First-principles data

crystal & symmetry & system & method & remark & top optical phonon [cm⁻¹] & experiment \\
\hline
CsCl-type AlRu & - & same cell size and shape as TiRu & optB88-vdW & without LO-TO splitting & 254 & - \\
CN2Nb4Si & C2/m & - & SevenNet-0 (machine-learned potential) & without LO-TO splitting & 576 & - \\
cubic Laves phase Cu2Mg & - & at 15 GPa & SevenNet-l3i5 (machine-learned potential) & without LO-TO splitting & 393 & - \\
GaN4ScY2 & R-3m & - & DFT-PBEsol & without LO-TO splitting & 598 & - \\
NaCl-type TeY & - & - & PET-MAD-S 1.6 (machine-learned potential) & without LO-TO splitting & 169 & - \\
Ca2GaTaO6 & I4/m & - & SevenNet-l3i5+D3(BJ) (machine-learned potential) & without LO-TO splitting & 836 & - \\
AlAs4Ga3 & Amm2 & - & DFT-PBEsol & without LO-TO splitting & 361 & - \\
Ag3Sn & Pm-3m & same cell size and shape as Pt3Sn & DFT-PBE & without LO-TO splitting & 195 & - \\
GaAlSe3 & Pmn21 & - & MACE-MPA-0+D3(BJ) (machine-learned potential) & without LO-TO splitting & 400 & - \\
MoSTe & - & two-dimensional (2D) nanosheet, -2% in-plane biaxial strain & DFT-PBE & without LO-TO splitting & 412 & - \\
trigonal Te & - & +1.2% [1-100] uniaxial strain & MACE-MPA-0+D3(BJ) (machine-learned potential) & doubtful: it relaxed to a cell whose proportions differ from the given one's by over 8%; without LO-TO splitting & 97 & unstrained Te (hexagonal (trigonal) tellurium, P3121): highest zone-centre phonon 141.1 cm⁻¹ (Raman) \\
MgZnSn2O6 & R3 & - & MACE-MPA-0+D3(BJ) (machine-learned potential) & without LO-TO splitting & 613 & - \\
TaWRu2 & Pmmm & - & PET-OMat-S (machine-learned potential) & without LO-TO splitting & 207 & - \\
LiOTeY & P3m1 & - & MACE-MPA-0 (machine-learned potential) & without LO-TO splitting & 440 & - \\
BiSbS2I2 & Pmn21 & +0.5% uniaxial strain along [100] & PBE+D3(BJ) & without LO-TO splitting & 310 & - \\
delta-NTi & - & - & DFT (LDA) & without LO-TO splitting & 552 & - \\